First-principles data

formula & space group & case & theory & average volume per atom [A^3/atom] & measured \\
\hline
Ga$_{2}$AsBi & I$\bar{4}$2d & - & DFT-PBEsol & 26.8 & - \\
WMoGe4 & C2/m & - & DFT-PBEsol & 14.9 & - \\
Cd$_{2}$SnSiAs$_{4}$ & I$\bar{4}$ & - & DFT (r2SCAN) & 26.1 & - \\
Ga$_{4}$BNP$_{4}$ & Cm & - & DFT-PBEsol & 16.3 & - \\
La$_{2}$Rh$_{4}$NiPdB$_{2}$ & I4/mmm & -3% strain applied along the [001] axis & MACE-MPA-0 (machine-learned potential) & 15.4 & - \\
HgB$_{2}$C$_{8}$As$_{8}$ & P$\bar{3}$m1 & - & rev-vdW-DF2 & 26.0 & - \\
Hg3Zn5S5Se3 & P3m1 & -1.2% biaxial strain in the (0001) plane & DFT-PBEsol & 22.2 & - \\
AlScCu₂Se₄ & I-42m, tetragonal & - & PET-MAD-S 1.6 (machine-learned potential) & 22.8 & - \\
AuSnSb2 & Cmmm & at 0.5 GPa & TM & 24.7 & - \\
MgCdSSe & Pmm2 & ε$_{biax}$ = +0.8% in the (010) plane & DFT (r2SCAN) & 25.9 & - \\
PtB & P4/nmm & - & HSEsol & 11.2 & PtB (P63/mmc): volume 9.91 Å³/atom (diffraction) \\
RbCaH$_{3}$ & Pm$\bar{3}$m & - & optB88-vdW & 18.2 & volume 18.80 Å³/atom (diffraction) \\
H & P63/mmc & at 4 GPa & sX-LDA & 5.7 & - \\
NbTaS$_{3}$Se & P3m1 & - & rVV10 & 20.6 & - \\
SrAu4Ag & F-43m & - & revTPSS & 20.1 & - \\
Lu$_{2}$S$_{2}$Te & Immm & - & MACE-MPA-0 (machine-learned potential) & 28.0 & - \\
AgCuMgSnTe$_{4}$ & I$\bar{4}$ & -2% strain applied along the [001] axis & MACE-MPA-0 (machine-learned potential) & 32.5 & - \\
BaCa2Bi2 & P-3m1 & - & HISS & 40.8 & - \\
Sc$_{2}$InAlN$_{4}$ & Pm & - & SOGGA & 13.2 & - \\
Pb$_{2}$Cd$_{2}$S$_{3}$Te & Pm & +3% strain applied along the [010] axis & SevenNet-0 (machine-learned potential) & 31.9 & - \\
BaSrAuP & F$\bar{4}$3m & - & PBEsol+D3(BJ) & 26.3 & - \\
Pd$_{7}$Cd & Fm$\bar{3}$m & +2.4% strain applied along the [110] axis & r2SCAN+D3(BJ) & 15.2 & - \\
InGa$_{5}$Se$_{6}$ & Cm & - & rVV10 & 26.4 & - \\
TiCr5 & C2/m & - & r2SCAN-L & 12.0 & - \\